{"formula": "Ba₂PtO₄", "sg": "No. 55", "xc": "DFT (PBEsol)", "remark": "without LO-TO splitting", "highest phonon wavenumber at q = 0 (without LO–TO splitting) [1/cm]": 559}
{"formula": "FeRh₂In", "sg": "No. 123", "xc": "MACE-MPA-0 (machine-learned potential)", "B_0 [GPa]": 173}
{"formula": "BeTe", "sg": "No. 216", "case": "[110]–[001] shear strain: +2.25%", "xc": "MACE-MPA-0+D3(BJ) (machine-learned potential)", "remark": "without LO-TO splitting", "highest phonon wavenumber at q = 0 (without LO–TO splitting) [1/cm]": 484, "measured": "BeTe (F-43m): highest zone-centre phonon 461 cm⁻¹ (film, Raman scattering)"}
{"formula": "Ag", "sg": "Fm-3m", "case": "+1.6% uniaxial strain along [111], other dimensions held", "xc": "r2SCAN meta-GGA", "calculated E_g [eV]": 0.00, "measured": "unstrained Ag (Fm-3m): band gap 0 eV (a metal, no gap)"}
{"formula": "Ta₃Rh₅", "sg": "No. 65", "case": "biaxially strained by -1.6% in the (001) plane", "xc": "LAK", "calculated E_g [eV]": 0.00}
{"formula": "KNaH4N2", "sg": "Pm", "xc": "DFT (PBEsol)", "orientationally averaged electronic relative permittivity ε_r,∞": 2.828, "static refractive index n(0) averaged over directions": 1.682}
{"formula": "hcp Ca", "xc": "RPA@r2SCAN", "total energy with respect to the face-centered cubic phase [meV atom⁻¹]": 1.86}
{"formula": "V₃Re", "sg": "No. 65", "xc": "HSE06 hybrid DFT", "calculated E_g [eV]": 0.00, "measured": "V3Re (A15, Pm-3n): band gap 0 eV (a metal, no gap)"}
{"formula": "SrHOI", "sg": "No. 186", "case": "biaxially strained by -3% in the (0001) plane", "xc": "HSE06 hybrid DFT", "calculated E_g [eV]": 4.45}
{"formula": "Ag2HgSnSTe3", "sg": "Cm", "xc": "DFT (PBEsol)", "formation energy [eV per atom]": -0.13}
{"formula": "Li₅H₄F", "sg": "No. 166", "xc": "HSE06+BSE", "binding energy of the lowest Q = 0 exciton [eV]": 0.499, "lowest optically allowed excitonic transition energy [eV]": 4.217, "refractive index at 589 nm including excitonic effects": 2.091}
{"formula": "Sc₂Zn₂AsSbO₂", "sg": "No. 99", "xc": "PET-MAD-S 1.6 (machine-learned potential)", "B_0 [GPa]": 78}
{"formula": "CdZn₃S₃Se", "sg": "No. 160", "case": "[0001]–[112̄0] shear strain: +3%", "xc": "r2SCAN meta-GGA", "remark": "without LO-TO splitting", "highest phonon wavenumber at q = 0 (without LO–TO splitting) [1/cm]": 338}
{"formula": "gamma′-Ni₄N", "case": "biaxially strained by -0.8% in the (001) plane", "xc": "optB86b-vdW+SOC", "calculated E_g [eV]": 0.00}
{"formula": "Au₂N₂C₂SO", "sg": "No. 6", "case": "biaxially strained by +2% in the (001) plane", "xc": "PBEsol+D3(BJ)", "calculated E_g [eV]": 1.93}
{"formula": "K₂ZrTeO₆", "sg": "No. 225", "xc": "DFT (PBEsol)", "effective mass of electrons [m₀]": 0.41}